Simulation summary

Calculations on Te8Se (C2) with r2SCAN+rVV10 yield a volume of 33.8 Å³ per atom.
With DFT (PBE), we obtain for K3Sb4As3 (P-3) a volume of 43.1 Å³ per atom.
With r2SCAN+rVV10, we obtain for hexagonal La2O2S a volume of 19.7 Å³ per atom. Measurements on it find a volume of 19.70 Å³/atom (diffraction).
With r2SCAN meta-GGA, we obtain for PdNa2Cl6 (R-3) a volume of 24.1 Å³ per atom.
Calculations on Au4CuTaHf4 (P4/n) with DFT (PBE) yield a volume of 18.8 Å³ per atom.
With r2SCAN meta-GGA, we obtain for Au3PdSb2 (R-3m) a volume of 21.7 Å³ per atom.
With r2SCAN meta-GGA, we obtain for BeV4O5 (Cm) a volume of 9.5 Å³ per atom.
Calculations on InBiCs2I6 (Fm-3m) with r2SCAN meta-GGA yield a volume of 49.7 Å³ per atom.